First-principles data

hexagonal zinc telluride (space group P6₃mc, no. 186)
functional: AM05
conduction-band effective mass: 0.09 mₑ
lab value: ZnTe (F-43m): electron mass 0.13 m_e